Within SevenNet-0 (machine-learned potential), Sn3Au5Ni4 [P3m1, trigonal] (remark: doubtful: it relaxed to a cell whose proportions differ from the given one's by over 8%) is found to have a V/N of 17.3 Å³/atom.
ordered TlCl0.8I0.2 [P4/mmm, tetragonal] was studied in PBE (remark: doubtful), where its electron effective mass equals 0.81 m₀.
tetragonal lead(II) titanate ((110) in-plane biaxial strain of +1.6%) was studied in mBJ, where its computed minimum vertical band gap equals 3.035 eV.
Within PBE+D3(BJ), PdPb2 [I4/mmm, tetragonal] is found to have a Debye characteristic temperature from elastic data of 123.9 K. As measured, PdPb2 (I4/mcm) has a Debye temperature of 152 K (calorimetric, low-temperature specific heat).